{"compound": "GaInPAs", "space_group": "P-4m2", "system": "under biaxial strain of +1.5% in the (001) plane, other dimensions fixed", "method": "DFT-LDA", "remark": "without LO-TO splitting", "highest zone-center phonon [cm⁻¹]": 336}
{"compound": "Fe2BiTiO6", "space_group": "R3", "system": "-2.25% [0001] uniaxial strain", "method": "GGA-PBEsol", "remark": "not the ground state", "lattice constant a [Å]": 5.328, "lattice constant c [Å]": 13.87, "density [g/cm³]": 6.787, "mean distance to the nearest neighbour [Å]": 1.981, "shortest distance from Fe to its first shell of neighbours [Å]": 1.948, "longest distance from Fe to its first shell of neighbours [Å]": 2.159}
{"compound": "ordered Si0.5Ge0.5", "space_group": "Pmma", "system": "+1.2% [001] uniaxial strain", "method": "GGA-PBE", "longest distance from Ge to its first shell of neighbours [Å]": 2.471, "mean transverse strain [%]": -0.301}
{"compound": "MoVO5", "system": "two-dimensional crystal", "method": "r²SCAN", "electron affinity [eV]": 5.50}
{"compound": "SnGeS3Se", "space_group": "P1", "system": "biaxial ε∥ = +3%, (001) plane", "method": "GGA-PBEsol", "energy relative to the unstrained cell [meV/atom]": 1.077, "mean in-plane stress, positive in tension [GPa]": 0.247}
{"compound": "Zn3Cd3Mg2O8", "space_group": "P3m1", "system": "+1.2% [0001] uniaxial strain", "method": "GGA-PBEsol", "lattice constant a [Å]": 3.339, "lattice constant c [Å]": 22.31, "density [g/cm³]": 5.475, "mean distance to the nearest neighbour [Å]": 2.007, "shortest distance from Zn to its first shell of neighbours [Å]": 1.950, "longest distance from Zn to its first shell of neighbours [Å]": 2.021}
{"compound": "Mg3Au", "space_group": "P63/mmc", "method": "PBE+D3(BJ)", "volume [Å³ per atom]": 18.3, "experimental value": "volume = 19.72 Å³/atom (diffraction)"}
{"compound": "ordered Ta0.5Nb0.5Mo", "space_group": "Imm2", "method": "GGA-PBEsol", "formation energy [eV per atom]": -0.15}
{"compound": "ordered Mg0.5Zn0.5O", "space_group": "P4/mmm", "system": "biaxial ε∥ = +3%, (001) plane", "method": "GGA-PBEsol", "lowest optical phonon at the zone centre (negative if imaginary) [cm⁻¹]": 148.7, "mean electronic relative permittivity": 4.371, "long-wavelength refractive index (mean over directions)": 2.091, "birefringence (extraordinary less ordinary index)": -0.024}
{"compound": "Ni2MoP12", "space_group": "C2/c", "method": "GGA-PBE", "volume [Å³ per atom]": 14.9}
{"compound": "α-Si3N4", "system": "biaxial ε∥ = +2.4%, (0001) plane", "method": "GGA-PBE", "remark": "doubtful", "energy relative to the unstrained cell [meV/atom]": 17.48}
{"compound": "ZnHgBr4", "system": "sheet, +2.4% biaxial strain in its plane", "method": "GGA-PBE", "lowest optical phonon at the zone centre (negative if imaginary) [cm⁻¹]": -145.0}
{"compound": "B2 InRh", "method": "GGA-PBE", "remark": "doubtful", "mean Fermi velocity [10⁵ m/s]": 3.750}
{"compound": "monoclinic NbTe2", "space_group": "C2/m", "system": "+0.8% biaxial strain in the (001) plane", "method": "PBE+D3(BJ)", "volume [Å³ per atom]": 25.1, "experimental value": "unstrained NbTe2 (C2/m): volume = 26.20 Å³/atom (diffraction)"}
{"compound": "CrNd2B4", "space_group": "Ibam", "method": "GGA-PBE", "lattice constant a [Å]": 8.282, "lattice constant b [Å]": 10.73, "lattice constant c [Å]": 5.385}
{"compound": "NiSi", "space_group": "P63/mmc", "system": "input structure: wurtzite (B4)", "method": "PW91", "remark": "doubtful: it includes the strain energy of another functional's geometry", "energy relative to the P213 structure [meV/atom]": 339.3}
{"compound": "ordered CdS0.5Se0.5", "space_group": "R3m", "method": "SevenNet-l3i5+D3(BJ) (machine-learned potential)", "remark": "without LO-TO splitting", "highest zone-center phonon [cm⁻¹]": 257}
{"compound": "SnCaSe2Te", "system": "two-dimensional crystal", "method": "rev-vdW-DF2", "formation energy [eV per atom]": -0.63}
{"compound": "beta-quartz SiO2", "system": "+1% [1-100] uniaxial strain", "method": "GGA-PBE", "remark": "doubtful", "hole mass (harmonic mean over directions) [m_e]": 3.098}
{"compound": "VTiSi", "space_group": "R3m", "system": "under 3 GPa", "method": "r²SCAN", "density of states within about 0.4 eV of the Fermi level [states/eV per atom]": 0.820}
{"compound": "SnLi2N2", "space_group": "P-3m1", "system": "+0.5% [0001] uniaxial strain", "method": "GGA-PBEsol", "static dielectric constant": 17.0}
{"compound": "Ga3Al3Sb3Bi2As", "space_group": "Cm", "system": "at 4.5 GPa", "method": "GGA-PBE", "lattice constant a [Å]": 7.393, "lattice constant b [Å]": 12.81, "lattice constant c [Å]": 7.389, "density [g/cm³]": 5.775, "mean distance to the nearest neighbour [Å]": 2.555, "shortest distance from Al to its first shell of neighbours [Å]": 2.439}
{"compound": "ordered In0.5Ga0.5Se", "space_group": "R3m", "system": "biaxial ε∥ = +2%, (0001) plane", "method": "DFT-LDA", "energy relative to the unstrained cell [meV/atom]": 5.997, "mean in-plane stress, positive in tension [GPa]": 1.797}
{"compound": "zinc-blende CdTe", "space_group": "F-43m", "method": "GLLB-SC", "electron effective mass [electron masses]": 0.08, "experimental value": "electron mass = 0.096 m_e"}